{"formula": "SrN2", "sg": "I4/mmm", "xc": "r²SCAN+rVV10", "net magnetization [μ_B/atom]": 0.0}
{"formula": "Au(100)/MgO/NiO heterostructure at a strain of +1.5%", "xc": "Our DFT code (PBE)", "work function [eV]": 4.66, "E_ord [meV]": 121, "film force per unit width [N/m]": 5.53, "work of separation [J/m^2]": 0.457}
{"formula": "Zr2Be2I", "sg": "P-6m2, no. 187", "xc": "r2SCAN", "D_calc [g/cm^3]": 6.00, "energy above the lowest-energy combination of other phases [meV per atom]": 70, "cohesive energy [eV/atom]": 4.45, "density of states at the Fermi energy [per eV per atom]": 0.70}
{"formula": "RbIr2Sb2", "sg": "I4/mmm, no. 139", "xc": "r2SCAN", "average volume per atom [Å³/atom]": 27}
{"formula": "Zr3Si5/Si interface with 1/3 ML Zn in plane 1 and a doping concentration of 3 × 10²⁰ cm⁻³", "xc": "Our DFT code (LDA)", "work of separation [J/m^2]": 2.94, "depth of the Fermi level E_F inside the slab's energy bands [eV]": 0.00, "common logarithm of the n-contact specific contact resistance [Ω cm²]": -9.28, "log₁₀ ρ_c (p-type) [Ω cm²]": -8.82}
{"formula": "La2Pd2Cd", "sg": "P4/mbm, no. 127", "case": "(211) surface", "xc": "r²SCAN+rVV10", "γ_surf [J/m^2]": 1.1}
{"formula": "LaNiCu4", "sg": "P-6m2", "xc": "r2SCAN", "formation energy per atom [eV/atom]": -0.2, "experiment": "LaNiCu4 (P6/mmm): formation enthalpy -93.3 kJ/mol (298 K)"}
{"formula": "KTbF4", "sg": "I4_1/amd, no. 141", "xc": "r2SCAN", "D_calc [g/cm^3]": 5.04, "energy above the lowest-energy combination of other phases [meV per atom]": 48}
{"formula": "Sr2Ir2I", "sg": "P-6m2, no. 187", "xc": "PBEsol", "remark": "the magnetic order is undecided", "net magnetization [μ_B/atom]": 0.1}
{"formula": "Li3Mg2BiTe2", "sg": "I-4m2, no. 119", "case": "hydrogen in an interstitial position", "xc": "the study of a defect (r²SCAN, against HSE06's band edges)", "energy of formation of the defect with the Fermi energy at the gap centre, in the growth limit that favours it [eV]": 1.14, "E_f(H_i⁺, E_F = E_VBM) [eV]": 1.09}
{"formula": "SnSe, doped with 10^19.6 cm⁻³ Na, grown at 300 °C with anion share 0.3", "xc": "VASP (PBEsol)", "log10 of the hole concentration in cm⁻³": 19.60, "acceptor transition level relative to the VBM [eV]": 0.00147, "common logarithm of the compensating charge per cubic centimetre": 14.08, "solute supersaturation Δμ [eV]": -0.0954}
{"formula": "tetragonal strontium magnesium molybdate", "xc": "HSE06", "calculated bandgap [eV]": 3.6, "experiment": "band gap 2.7 eV (powder, diffuse reflectance)"}